First-principles data

Crystal; Symmetry; System; observed; Method; Remark; Ionisation energy [eV]
Ga3AlN2P2(0 1 0) surface; Cm; thickness t = 7.0 Å; -; HSE06@PBE; -; 6.08
C2Si(11-20) surface; P3m1; thickness t = 4.4 Å; -; r2SCAN+rVV10; -; 4.99
indium antimonide (InSb); -; (1 1 0) facet, thickness t = 4.6 Å; ionisation energy = 4.77 eV (single crystal, (110) face, photoelectric threshold); hybrid DFT (HSE06); -; 5.16
lithium lutetium chloride (Li2LuCl5); I4/m; (1 0 0) facet, thickness t = 12.1 Å; -; DFT (LDA); -; 7.45
BiSbTe3; -; neutral tellurium-site vacancy (VTe) (next to 2 Bi and 1 Sb) in a sheet, 20-site supercell; -; DFT (LDA); doubtful; 4.95
indium arsenide (InAs); -; slab cut parallel to the (110) plane, roughly 9 Å in thickness, outermost As sites occupied by P; -; DFT-PBEsol; -; 5.10
PAsO4; Pnma; two-dimensional (2D) nanosheet, number of layers: 1; -; rev-vdW-DF2; -; 8.87
gallium aluminum arsenide (GaAlAs2); Cm; (0 1 0) facet, thickness t = 4.0 Å; -; HSE06@PBE; -; 5.82
gallium tantalum oxide (GaTaO4); I4_1/amd; (1 1 0) facet, thickness t = 4.5 Å; -; HSE06@PBE; -; 9.24
NaZnP; P4/nmm; (100) surface, 10.0 Å film; -; PBE+D3(BJ); -; 3.77
In2AlP2As(11-20) surface; P3m1; thickness t = 10.4 Å; -; PW91; -; 5.22
tungsten sulfide (WS2); -; neutral sulfur-site vacancy (VS) in a sheet, 36-site supercell; -; DFT-PBE; -; 5.78
aluminum antimonide (AlSb); -; slab cut parallel to the (110) plane, roughly 9 Å in thickness, outermost Sb sites occupied by As; -; HSE06@PBE; -; 5.32
cadmium arsenide (CdAs); Pbca; (0 1 0) facet, thickness t = 3.9 Å; -; PBE+D3; -; 4.47
rhombohedral Sb2Se3; R-3m; sheet, 3 layers; Sb2Se3 (orthorhombic, Pbnm setting, Pnma): ionisation energy = 5.13 eV ((100) face, XPS valence band edge and secondary electron cut-off); DFT (LDA); -; 5.45
Hf2SSe2Te; Pm; two-dimensional (2D) nanosheet, number of layers: 2; -; rev-vdW-DF2; doubtful; 5.03